First-principles data

Formula; Space group; System; expt.; Theory; Calculated band gap [eV]
Al4N2PSb; Cm; on the lattice of Ga4N2PSb; -; vdW-DF-cx; 0.00
AlSe2; No. 164; -; -; HSE06+D3(BJ); 0.00
Al3GaN7Sc3; No. 160; +2% [1-100] uniaxial strain; -; DFT-HSE06; 2.17
Te; P3121; +1.2% uniaxial strain along [0001]; unstrained Te (P3121): band gap 0.34 eV (300 K); DFT-HSE06; 0.84
BiGe2SbSe6; No. 8; -; -; mBEEF; 0.00
KNaO6Ta2; No. 38; under 7.5 GPa pressure; -; DFT (LDA); 2.17
Nb2S5Se3V2; No. 6; ↑↓↑↓ spin stacking of (001) planes; -; HSE06+D3(BJ); 0.00
BaNiO8Se2; No. 148; -; -; MS0; 3.08
BInIr2; No. 63; +1% [010] uniaxial strain; -; DFT (LDA); 0.00
HfPtSe8Zr2; No. 10; -; -; rev-vdW-DF2; 0.29
Ac2FeNaSe6; No. 225; -; -; LDA (VWN); 0.00
Co7Fe2Pd3; No. 8; -; -; DFT-HSE06; 0.00
Ni5Pt4; No. 12; spin-paired calculation; -; v2-sregTM; 0.00
Mg3Pb3S2Se4; No. 8; -; -; DFT-PBEsol; 1.12
C5Mo2Si2Ti; No. 156; -; -; DFT-HSE06; 0.00
Ta2WCo9; R3m; +1.5% biaxial strain in the (10-10) plane, other dimensions held; -; DFT-PBEsol; 0.00
ordered Sn0.5Si2.5N4; No. 6; -; -; GW (G0W0@r²SCAN); 5.09
ZnAl2Se4; R-3m; +3% biaxial strain in the (0001) plane; unstrained ZnAl2Se4 (I-4): band gap 3.52 eV (13 K, optical energy gap); HSE06+D3; 1.67
BH5Hg; No. 15; -; -; B3PW91; 1.87
BCFeNb; No. 129; using the HfFeBC cell parameters; -; LDA+SOC; 0.00
MnPdPtO6; P312; -; -; DFT-HSE06; 2.38
ZrTi5S8; Cmmm; +3% uniaxial strain along [001], other dimensions held; -; DFT-PBEsol; 0.00
Ru4Cu; I4/m; +3.6% shear strain between [100] and [001]; -; PBEsol+DMFT; 0.00
CoPd; R-3m; at 3 GPa; Pd0.5Co0.5 (alloy) at ambient pressure: band gap 0 eV (metallic, no gap); PBEsol+SOC; 0.00
La3LuPt4Sn2; No. 38; -; -; DFT-PBEsol; 0.00
Al9NiRu2Ta4; No. 99; (001) in-plane biaxial strain of -1.5%; -; DFT-r2SCAN; 0.00
C14H4Se12; No. 2; -; -; evGW0@PBEsol; 2.21
CsI3Li2; No. 115; -; -; MN12-SX; 4.62
C16H14IN3S2; No. 1; under 4.5 GPa pressure; -; TASK; 2.90
C9H5N; No. 2; under 1 GPa pressure; -; SCC-DFTB+LJ (tight binding); 3.65
C8H6N2O2Se4; No. 2; -; -; HSE06+D3(BJ); 1.31
AsGa6P2Sb3; No. 156; +2% biaxial strain in (0001), no Poisson relaxation; -; DFT (LDA); 0.00